Calculated properties

| formula | space group | system | method | remark | result | expt. |
|---|---|---|---|---|---|---|
| Cs2Na2SnSi11As10P2 | Pm | - | G0W0 from r2SCAN (with r2SCAN's spin-orbit coupling added) | - | computed Eg^dir (G0W0+SOC) 2.32 eV; smallest vertical gap minus band gap by single-shot GW including spin-orbit effects 0.00 eV | - |
| Ba2CaH6 | Cmce | - | r²SCAN | - | density 3.14 g/cm^3; cohesive energy per atom 2.81 eV/atom | - |
| YBi3O6 | P21/c | - | r2SCAN+U | - | magnetic moment 0.00 μ_B/atom | - |
| titanium dichloride (TiCl2) | P63/mmc | - | HSE06+D3 | - | magnetic moment 0.00 μ_B/atom | - |
| Cu2SiSe3 | Cmc21 | - | r2SCAN+rVV10 | - | atomic volume 20.4 Å³ per atom | - |
| alumotantite (aluminium tantalate) | - | - | HSE06 | - | computed direct band gap 5.03 eV; computed electronic band gap Eg with SOC included 4.98 eV | - |
| BaHf15O31 | P1 | (-112) surface | r²SCAN | - | γ_surf 1.30 J/m2 | - |
| CsAg2VSe3S | P1 | - | r²SCAN | - | density 4.26 g/cm^3; ΔE vs. competing phases 12 meV atom⁻¹; cohesive energy per atom 3.47 eV/atom | - |
| TiAl2Ge(1 1 2) surface | I-4m2 | slab: large | RPBE | relaxed again to a volume 9% larger than its try's | E_ads(Cl) from RPBE -1.56 eV; RPBE adsorption energy of OH -1.25 eV; RPBE-calculated ΔE_ads(Cl) − ΔE_ads(OH) -0.31 eV | - |
| Pd2Ta5Mo2N6(0001) surface | P63/mmc | - | r²SCAN | on (0001), next to Pd | dissociation barrier of adsorbed H2 (r2SCAN) 0.16 eV; final-state energy for H2 dissociation onto adjacent sites (r2SCAN) -0.76 eV; H2 dissociation TS energy (r2SCAN) -0.11 eV | - |
| calcite-type indium orthoborate(10-14) surface | - | - | r²SCAN | - | γ_surf 0.92 J/m2 | - |
| AcAgO2 | R-3m | - | HSE06 | - | computed direct band gap 4.17 eV | - |
| K4PtSn5Ge4 | I4mm | - | r2SCAN+rVV10 | - | density 4.32 g/cm^3; ΔE vs. competing phases 129 meV atom⁻¹; cohesive energy per atom 3.28 eV/atom | - |
| ScTi5N4(1 -1 1) surface | P-1 | - | PBEsol | - | γ_surf 2.47 J/m2 | - |
| Li4CaGd2Al2N6 | C2/m | - | r²SCAN | - | density 4.91 g/cm^3; cohesive energy per atom 4.71 eV/atom | - |
| alpha-ThSi2-type lanthanum digermanide | - | - | r²SCAN | - | shear modulus μ 18 GPa; Young's modulus (Y) 49 GPa | - |
| HgTi4Se8I | R3m | - | r2SCAN+rVV10 | the magnetic order is undecided | maximum local moment m_max 0.28 μ_B; magnetisation μ0M 0.02 T; modulus of the electron spin polarization P(EF) 63 %; energy change from FM to the most stable non-FM ordering 0.5 meV per magnetic atom | - |
| In4Ga2O9 | Cmcm | - | HSE06 | - | magnetic moment 0.00 μ_B/atom | - |
| Sr7HgTa32O88 | C2 | - | r²SCAN | - | magnetic moment 0.00 μ_B/atom | - |
| wurtzite indium(III) arsenide | - | - | HSE06 | - | computed VBM–CBM gap 0.39 eV | InAs (wurtzite, P63mc): band gap 0.44 eV (nanostructure, 300 K, polarized photocurrent spectroscopy) |
| TaNb3N5(3 0 1) surface | Cm | - | PBEsol | - | γ_surf 1.54 J/m2 | - |
| BaPd6O8 | Fm-3m | - | r²SCAN | - | E_f -0.83 eV/atom | - |
| Zr3Ge2C2 | R-3m | - | r²SCAN | - | atomic volume 16.1 Å³ per atom | - |
| Cu3Au-type MnPt3 | - | - | r²SCAN | - | E_f -0.52 eV/atom | - |
| trigonal potassium fluorogermanate | - | - | r2SCAN+rVV10 | - | shear modulus μ 20 GPa; Young's modulus (Y) 52 GPa | - |
| HfGeBi | P4/nmm | - | a learned potential, on slabs that it relaxed and DFT didn't | - | area-weighted surface energy of the Wulff shape (MLIP-relaxed slabs, no DFT relaxation) 1.14 J/m2; surface area share of the dominant form in the equilibrium morphology (slabs relaxed by ML potential, not DFT) 24 %; equilibrium morphology flatness from MLFF-optimised slabs without DFT re-optimisation 1.49; elongation of the Wulff polyhedron based on surface slabs relaxed by a machine-learned force field instead of DFT 1; Wulff shape sphericity (MLIP-relaxed slabs, no DFT relaxation) 0.93 | - |
| NaSr4O4F | I4/m | - | PBEsol | - | density 4.62 g/cm^3 | - |
| CsBi6Hf15N12 | P-31m | - | r²SCAN | - | shear modulus μ 27 GPa; Young's modulus (Y) 73 GPa | - |
| YGaN2 | Pna21 | (110) surface | r²SCAN | - | γ_surf 1.44 J/m2 | - |
| Rb4Hf3Te8 | R-3m | - | r2SCAN+rVV10 | - | shear modulus μ 20 GPa; Young's modulus (Y) 49 GPa | - |
| RbTlMgSnO4 | I-4 | - | HSE06 | - | magnetic moment 0.00 μ_B/atom | - |
| ScHf5N3 | C2/m | - | r²SCAN | - | elongation of the Wulff shape 1.02; flatness of the Wulff construction 1.03; weighted surface energy γ̄ (Wulff shape) 2.11 J/m2; formation energy at a particle size of 5 nm -1.088 eV/atom; equilibrium morphology sphericity 0.94 | - |